C4H10BaN8O6 (P-1): theory against experiment

### Volume
| source | value | notes |
|---|---|---|
| r2SCAN+rVV10 | 9.81 Å³/atom | calculated |
| experiment | 10.22 Å³/atom | 153 K, diffraction |